Simulation summary

Task: estimate the CHGNet 0.3.0 (machine-learned potential) result for tetragonal ordered Zr₀.₂Ti₀.₈N (I4/m, #87).
Answer: mean atomic volume 10.2 Å^3/atom

Q: What does PBE give for rhombohedral Al₅P₃N₂ (R3m, #160)?
A: The mean atomic volume is 16.5 Å^3/atom.

Q: What does PBE+D3(BJ) give for NbMoSe4 (Cm)?
A: The mean atomic volume is 20.0 Å^3/atom.

Q: What does EAM (force field) give for orthorhombic TiPtNiAl₃ (Amm2, #38) (remark: doubtful: it relaxed to a cell whose proportions differ from the given one's by over 8%)?
A: The mean atomic volume is 15.2 Å^3/atom.

Q: What does PET-OMAD-S (machine-learned potential) give for PtCoO₂ delafossite?
A: The mean atomic volume is 10.1 Å^3/atom.

Task: estimate the PBE result for CuAu-ordered Al₀.₅Ga₀.₅As (P4̄m2, #115).
Answer: mean atomic volume 23.8 Å^3/atom

Task: estimate the PET-OMAD-S (machine-learned potential) result for rhombohedral ScInF₆ (R3̄, #148).
Answer: mean atomic volume 16.2 Å^3/atom

Task: estimate the PET-OMat-S (machine-learned potential) result for monoclinic Ru₂GaBi (P2₁, #4).
Answer: mean atomic volume 17.1 Å^3/atom

Task: estimate the r2SCAN result for monoclinic GaAlAsP (Cm, #8).
Answer: mean atomic volume 21.6 Å^3/atom

Q: What does PET-OMat-S (machine-learned potential) give for tetragonal LiCuH₂ (I4̄2d, #122)?
A: The mean atomic volume is 8.5 Å^3/atom.

Q: What does PBE give for BaSrZr2O6 (Cmcm)?
A: The mean atomic volume is 14.7 Å^3/atom.

Q: What does PW91 give for IrCo2Ni (Pmmm) (remark: not the ground state)?
A: The mean atomic volume is 12.0 Å^3/atom.

Q: What does rigid-ion Morse (force field) give for monoclinic SnGe₂O₆ (C2, #5)?
A: The mean atomic volume is 18.3 Å^3/atom.

Q: What does SevenNet-l3i5+D3(BJ) (machine-learned potential) give for tetragonal RbTaO₃ (P4mm, #99)?
A: The mean atomic volume is 16.6 Å^3/atom.
Experiment gives RbTaO3 (C2/m) a volume of 16.53 Å³/atom (diffraction).

Q: What does LDA give for molybdomenite (PbSeO₃)?
A: The mean atomic volume is 15.1 Å^3/atom.
When it is measured, the volume is 16.00 Å³/atom (diffraction).

Q: What does PET-OMat-S (machine-learned potential) give for orthorhombic CuSn₄ (Ccce, #68)?
A: The mean atomic volume is 25.0 Å^3/atom.